Sn in P63/mmc was studied in PET-OMat-S (machine-learned potential), where its volume equals 36.8 Å³/atom. In the lab, Sn (I41/amd) shows a volume of 27.06 Å³/atom (298 K, diffraction).
Cu in R-3m was studied in GFN1-xTB (tight binding), where its volume equals 14.0 Å³/atom. Experimentally, Cu (Fm-3m) has a volume of 11.81 Å³/atom (diffraction).